Calculations on orthorhombic V2O3 (Pbcn) with r2SCAN+U fit to orders yield a magnon bandwidth from energy mapping of 75 meV, a Weiss temperature θ from a fit to spin-configuration energies of 168 K, a T_C^MFA (total-energy mapping) of 168 K and a spin stiffness D (fit to magnetic orderings) of 62 meV Å². In experiments on V2O3 (R-3c), the Curie-Weiss temperature is -600 K (powder, metallic state, below 400 K). Calculations on orthorhombic CrNCl (Pmmn) with r2SCAN+rVV10 fit to orders yield a magnon bandwidth from energy mapping of 649 meV, a Weiss temperature θ from a fit to spin-configuration energies of 1627 K and a mean-field T_C or T_N from J_ij fitted to spin-configuration energies of 1627 K. With r2SCAN+U fit to orders, we obtain for monoclinic CrV3O8 (C2) a magnon bandwidth from energy mapping of 133 meV, a Weiss temperature θ from a fit to spin-configuration energies of 146 K, a T_C^MFA (total-energy mapping) of 209 K and a spin stiffness D (fit to magnetic orderings) of 117 meV Å². With r2SCAN+rVV10 fit to orders, we obtain for spinel CdCr2Se4 (Fd-3m) a magnon bandwidth from energy mapping of 78 meV, a Weiss temperature θ from a fit to spin-configuration energies of 297 K, a T_C^MFA (total-energy mapping) of 297 K and a spin stiffness D (fit to magnetic orderings) of 70 meV Å². When it is measured, the Curie-Weiss temperature is 210 K (spinel) and the spin stiffness is 33.5 meV Å² (from 0.35 to 5 K, from the magnons' heat capacity, on a polycrystal). Calculations on orthorhombic CrTeI (Pmmn) with r2SCAN+rVV10 fit to orders yield a magnon bandwidth from energy mapping of 98 meV, a Weiss temperature θ from a fit to spin-configuration energies of 410 K and a mean-field T_C or T_N from J_ij fitted to spin-configuration energies of 410 K. Calculations on Mn2F5 (C2/m) with r2SCAN+U fit to orders yield a magnon bandwidth from energy mapping of 111 meV, a Weiss temperature θ from a fit to spin-configuration energies of 345 K, a spin-wave velocity v_sw from exchange constants fitted to different magnetic orders of 8.3 km/s and a molecular-field Néel point (fit to ordered spin states) of 460 K. Experiment gives Mn2F5 (phase not stated) a Curie-Weiss temperature of -45 K (magnetic susceptibility). With r2SCAN+U fit to orders, we obtain for cubic LaMn3V4O12 (Im-3) a magnon bandwidth from energy mapping of 213 meV, a Weiss temperature θ from a fit to spin-configuration energies of 373 K, a T_C^MFA (total-energy mapping) of 472 K and a spin stiffness D (fit to magnetic orderings) of 116 meV Å². Calculations on tetragonal CrTeAt (I41md) with r2SCAN+rVV10 fit to orders yield a magnon bandwidth from energy mapping of 145 meV, a Weiss temperature θ from a fit to spin-configuration energies of 548 K, a T_C^MFA (total-energy mapping) of 548 K and a spin stiffness D (fit to magnetic orderings) of 227 meV Å². With r2SCAN+rVV10 fit to orders, we obtain for monoclinic K2CrSe3 (C2/c) a magnon bandwidth from energy mapping of 118 meV, a Weiss temperature θ from a fit to spin-configuration energies of 229 K, a T_C^MFA (total-energy mapping) of 229 K and a spin stiffness D (fit to magnetic orderings) of 65 meV Å². With r2SCAN+rVV10 fit to orders, we obtain for monoclinic CrSeS (C2/m) a magnon bandwidth from energy mapping of 192 meV, a Weiss temperature θ from a fit to spin-configuration energies of 608 K and a mean-field T_C or T_N from J_ij fitted to spin-configuration energies of 608 K. With r2SCAN+rVV10 fit to orders, we obtain for rhombohedral GdIBr (R3m) a magnon bandwidth from energy mapping of 74 meV, a Weiss temperature θ from a fit to spin-configuration energies of 719 K, a T_C^MFA (total-energy mapping) of 719 K and a spin stiffness D (fit to magnetic orderings) of 45 meV Å². With r2SCAN+U fit to orders, we obtain for NdMn3V4O12 (Im-3) a magnon bandwidth from energy mapping of 220 meV, a Weiss temperature θ from a fit to spin-configuration energies of 383 K, a T_C^MFA (total-energy mapping) of 478 K and a spin stiffness D (fit to magnetic orderings) of 117 meV Å².